Simulation summary

Calculations on IrCu (Pm-3m) with PBEsol yield an average DOS within approximately ±0.2 eV of the Fermi level of 1.730 states/eV per atom, a mean Fermi speed of 3.167 10⁵ m/s, a polycrystalline shear modulus in the Voigt-Reuss-Hill approximation of 60.42 GPa, a Young's modulus (Voigt–Reuss–Hill average) of 168.8 GPa, an elastic tensor component C11 of 284.6 GPa and an elastic tensor component C12 of 266.2 GPa.
Calculations on B₂NP (No. 115) (at 8 GPa) with optB86b-vdW yield a volume of 8.5 Å³/atom.
Calculations on Hf₃TiCN₂ (No. 107) with PBEsol yield an average DOS within approximately ±0.2 eV of the Fermi level of 0.497 states/eV per atom, a polycrystalline shear modulus in the Voigt-Reuss-Hill approximation of 126.2 GPa, a Young's modulus (Voigt–Reuss–Hill average) of 319.4 GPa, an elastic tensor component C11 of 421.2 GPa, an elastic tensor component C12 of 146.6 GPa and an elastic tensor component C13 of 117.1 GPa.
Calculations on Sr₂Mg₃O₅ (No. 71) (+0.8% uniaxial strain along [001]) with PBEsol (remark: without LO-TO splitting) yield a highest phonon wavenumber at q = 0 (without LO–TO splitting) of 577 cm^-1.
Calculations on InScMo2O8 (P-3m1) with TM yield a volume of 17.5 Å³/atom.
Calculations on Ga₃Al₂N₂P₃ (No. 160) with r2SCAN (remark: doubtful: differences from other cells or methods may come from unequal k-meshes, smearings or other settings; without LO-TO splitting) yield a highest phonon wavenumber at q = 0 (without LO–TO splitting) of 708 cm^-1.
With HSE06, we obtain for AgCu3 (Pmmm) a computed band-gap energy of 0.00 eV.
Calculations on CaRu₂Sb₂ (No. 139) (on the lattice of LaRu2Sb2) with r2SCAN yield a c-axis resistivity–mean free path product of 16.93 10⁻¹⁶ Ω m².
With optB88-vdW, we obtain for RbTaF₆ (No. 225) (-1% uniaxial strain along [001]) a computed minimum direct band gap of 6.639 eV.
Calculations on KAgCdS2 (P2/c) with PBEsol yield a computed minimum direct band gap of 2.367 eV. Experiment gives KAgCdS2 (alloy, P-3m1) a band gap of 1.92 eV (diffuse reflectance).
Calculations on BaGa₂As₂O₇ (No. 155) with PBEsol (remark: doubtful) yield a hole effective mass (harmonic mean over directions) of 1.781 mₑ.
Calculations on HfZrSbP (No. 160) with PET-OMat-S (machine-learned potential) yield a volume of 21.1 Å³/atom.
Calculations on CdSbAs (No. 156) with PET-OMAD-S (machine-learned potential) yield a heat of formation of 0.05 eV atom⁻¹.
Calculations on Au₄Al₃ (No. 139) with HISS yield an average DOS within approximately ±0.2 eV of the Fermi level of 0.092 states/eV per atom.
Calculations on SrTiPt₂Ga (No. 119) (-0.5% biaxial strain in the (001) plane) with HSE06 yield a volume of 20.0 Å³/atom.
With PBEsol, we obtain for Ti₄Pt₄SnSi₃ (No. 121) (remark: doubtful) a conduction-band effective mass of 0.56 mₑ.
With PBEsol, we obtain for B1 AlN (-3.6% biaxial strain in the (001) plane) a lowest optical phonon frequency at Γ (imaginary shown as negative) of 310.6 cm^-1, a one-third of the trace of the high-frequency dielectric tensor of 5.045, a zero-frequency electronic refractive index (directional average) of 2.246 and a signed birefringence (nε − nω) of 0.074. Experimentally, unstrained AlN (P63mc) has an electronic permittivity of 4.6. Experimentally, unstrained AlN (wurtzite, P63mc) has a refractive index of 2.15 (300 K, infrared).
Calculations on Lu₂In (No. 194) with r2SCAN yield a volume of 25.9 Å³/atom.
Calculations on Mg2Nb2Zr (I4/mmm) (on the lattice of Mg2Hf2Zr) with PBEsol (remark: without LO-TO splitting) yield a highest phonon wavenumber at q = 0 (without LO–TO splitting) of 216 cm^-1.
With AM05, we obtain for Mn₂FeAl (No. 123) a volume of 11.5 Å³/atom.
With r2SCAN, we obtain for TiTa₄Mo (No. 12) (remark: without LO-TO splitting) a highest phonon wavenumber at q = 0 (without LO–TO splitting) of 242 cm^-1.
Calculations on NbTa2W3 (P4/mmm) with OFR2 yield an average DOS within approximately ±0.2 eV of the Fermi level of 0.757 states/eV per atom.
Calculations on Y4AgCd (P4/mmm) with MACE-MPA-0 (machine-learned potential) yield a heat of formation of -0.21 eV atom⁻¹.
With r2SCAN, we obtain for KLuTe2 (R-3m) a hole effective mass (harmonic mean over directions) of 0.333 mₑ.